First-principles data

| crystal | space group | method | result | measured |
|---|---|---|---|---|
| paramontroseite VO2 | Pnma | DFT-r2SCAN | atomic volume 11 A^3/atom | volume = 11.21 Å³/atom (diffraction) |
| MgHfPd2 | Fm-3m | BEEF-vdW | N(E) within ~0.2 eV of E_F 0.628 states/eV per atom; average Fermi velocity 5.690 10⁵ m/s | - |